DFT results

1T-vanadium ditelluride (P-3m1), on the lattice of PtTe2 by PBEsol → N(E) within ~0.2 eV of E_F 1.320 states/eV per atom, spin polarisation near the Fermi level 67.13 %, maximum spin magnetic moment on a single atom 1.639 μB
SnO2 (P42/nmc), on the lattice of ZrO2 by PBEsol (remark: doubtful) → average electronic part of the relative permittivity 5.575, long-wavelength index of refraction (isotropic average) 2.361 [expt.: unstrained SnO2 (P42/mnm): electronic permittivity 4.05 (average over crystal directions), refractive index 2 (at 589 nm)]
InBPAs (Pm) by PBE (remark: doubtful: it includes the strain energy of another functional's geometry) → formation energy 0.13 eV atom⁻¹
CaO (quicklime), at 12 GPa by HSE06@PBE → calculated minimum vertical band gap 5.973 eV [expt.: CaO (NaCl type, Fm-3m) at ambient pressure: smallest direct gap 6.88 eV (single crystal, 2 K, direct gap at X point)]
Mn3Fe3GaSi (R3m), +0.5% uniaxial strain along [0001] by MACE-MPA-0 (machine-learned potential) → mean atomic volume 11.8 A^3/atom
bct indium by r2SCAN → c44 2.88 GPa [expt.: C44 6.55 GPa (single crystal, 293 K)]
ordered Ga0.125Al0.875As (P-4m2) by SCAN → calculated E_gap 1.74 eV
In3BP4 (P-43m) by PBE → mean atomic volume 21.9 A^3/atom
PbSi3 (P3m1) by PBE → mean atomic volume 25.0 A^3/atom
Co2Zn2Nb2O9 (P-3c1) by PBE+U → magnetization M 0.40 μB/atom
AsSb3SeTe5 (Cm) by PBE+D3(BJ) (remark: doubtful: the gap is so narrow that the bands may be crossed or inverted) → calculated E_gap 0.08 eV
ordered W0.5Mo0.5O3 (P4mm), at 3 GPa by PBE → lowest optical-branch frequency at the BZ center (negative for an imaginary mode) -296.3 cm⁻¹